{"formula": "Ba5SrTi4O14", "sg": "Amm2", "case": "at 1.5 GPa", "xc": "PBEsol+U", "electron effective mass [m_e]": 0.67}
{"formula": "O1-nickel(IV) oxide", "sg": "P-3m1", "case": "-1.5% uniaxial strain along [0001]", "xc": "optB86b-vdW", "remark": "doubtful: it relaxed to a cell whose proportions differ from the given one's by over 8%", "electron effective mass [m_e]": 0.73}
{"formula": "ordered HfSe2.5S0.5", "sg": "Pm", "xc": "GAM", "electron effective mass [m_e]": 0.43}
{"formula": "LuScCu2O2Se2", "sg": "P4mm", "case": "-3% uniaxial strain along [110]", "xc": "r2SCAN", "electron effective mass [m_e]": 1.19}
{"formula": "Sr2Nb2O7", "sg": "Cmc21", "case": "-1.6% uniaxial strain along [001]", "xc": "r2SCAN", "electron effective mass [m_e]": 0.99}
{"formula": "Na2CdSiSe4", "sg": "I-42m", "xc": "r2SCAN", "electron effective mass [m_e]": 0.22}
{"formula": "Pb4SSe2Te", "sg": "P4mm", "xc": "r2SCAN", "electron effective mass [m_e]": 0.64}
{"formula": "Ga2Al4P5As", "sg": "P3m1", "xc": "r2SCAN+D3(BJ)", "electron effective mass [m_e]": 0.34}
{"formula": "Ca6HfS8", "sg": "Fm-3m", "case": "+3% uniaxial strain along [111]", "xc": "HSE06", "electron effective mass [m_e]": 0.56}
{"formula": "KNaSr2Cl6", "sg": "R3", "case": "-2.4% biaxial strain in the (10-10) plane, other dimensions held", "xc": "HSE06", "electron effective mass [m_e]": 0.44}
{"formula": "Pb2Zn6Se4Te3S", "sg": "Fmm2", "xc": "PBEsol", "remark": "doubtful: two programs disagree under PBEsol", "electron effective mass [m_e]": 0.28}
{"formula": "dicopper oxide", "sg": "Pn-3m", "case": "+4.5% shear strain between [110] and [001]", "xc": "PBEsol", "electron effective mass [m_e]": 1.02, "expt.": "unstrained Cu2O (cuprite, Pn-3m): electron mass = 0.985 m_e (time-resolved cyclotron resonance)"}
{"formula": "ordered Al0.25Ga0.75N", "sg": "Amm2", "case": "on the lattice of AlIn3N4", "xc": "PBEsol", "electron effective mass [m_e]": 0.10}
{"formula": "Pb2MgHgS4", "sg": "Pmm2", "xc": "TASK", "remark": "doubtful: the gap is so narrow that the bands may be inverted", "electron effective mass [m_e]": 0.22}
{"formula": "ordered PbS0.5Te0.5", "sg": "I-42d", "xc": "mTASK", "electron effective mass [m_e]": 0.54}
{"formula": "SiO2", "sg": "P21", "case": "+3% shear strain between [100] and [010]", "xc": "PBEsol", "electron effective mass [m_e]": 0.55, "expt.": "SiO2 (amorphous): electron mass = 0.5 m_e (film, tunnelling effective mass, thermally grown thin oxide, Fowler-Nordheim tunnelling)"}
{"formula": "barium magnesium tantalum oxide", "sg": "P-3m1", "xc": "r2SCAN", "electron effective mass [m_e]": 0.74}
{"formula": "InAl5Sb6", "sg": "Pm", "case": "+1% biaxial strain in the (001) plane", "xc": "mBJ", "remark": "doubtful: the result may have an error that comes from the set-up or the analysis", "electron effective mass [m_e]": 0.19}
{"formula": "KNaZnCdSbAs", "sg": "P3m1", "xc": "r2SCAN+D3(BJ)", "electron effective mass [m_e]": 0.06}
{"formula": "AgCu7O4", "sg": "C2/m", "xc": "r2SCAN", "electron effective mass [m_e]": 2.14}
{"formula": "ordered Zr0.75Hf0.25O2", "sg": "Pmm2", "case": "+4.5% shear strain between [100] and [010]", "xc": "r2SCAN", "electron effective mass [m_e]": 0.84}
{"formula": "Al2SSe2", "sg": "P-3m1", "xc": "r2SCAN+D3(BJ)", "electron effective mass [m_e]": 0.33}
{"formula": "Ag2CdSiS2Se2", "sg": "C2", "case": "+1.6% biaxial strain in the (001) plane", "xc": "TASK", "electron effective mass [m_e]": 0.22}
{"formula": "ordered Ge0.125Si0.875", "sg": "Cm", "xc": "PBEsol", "remark": "doubtful", "electron effective mass [m_e]": 0.26}